- α-perfluoromethane, at 8 GPa: rVV10 (remark: doubtful: two programs disagree under rVV10) volume 9.3 Å³/atom; vs experiment: CF4 (C2/c) at ambient pressure: volume = 13.28 Å³/atom (diffraction)
- LiAgGaBO4 in I-4: r2SCAN E_f -1.93 eV/atom
- C4H8N2O2Se in P-1, +1% biaxial strain in the (010) plane, other dimensions held: PBEsol+D3(BJ) (remark: doubtful: the cell may not be fully relaxed) orientationally averaged effective hole mass (harmonic average) 4.517 m_e
- TiAsO4F in C2/m, on the lattice of HfAsO4F: r2SCAN orientationally averaged effective hole mass (harmonic average) 2.667 m_e